Crystal, Symmetry, System, Functional, Mean atomic volume [Å³/atom], lab value
Ta3Mo2CrN6, No. 156, +1% biaxial strain in the (0001) plane, DFT-PBEsol, 10.0, -
rock-salt TiN, Fm-3m, +2% biaxial strain in the (110) plane, DFT-PBE, 9.9, unstrained TiN (Fm-3m): volume = 9.49 Å³/atom (diffraction)
Er2CuAl3, No. 166, -0.8% uniaxial strain along [0001], SevenNet-0 (machine-learned potential), 18.9, -
simple cubic silicon, -, -, DFT-r2SCAN, 16.1, Si (Fd-3m): volume = 20.02 Å³/atom (diffraction)